Benchmark for Gd3AuO6 (P-1)

Volume. Calculations give 14.42 Å³/atom with GGA-PBE and 14.1 Å³/atom with r²SCAN. In the lab it is 14.15 Å³/atom (diffraction).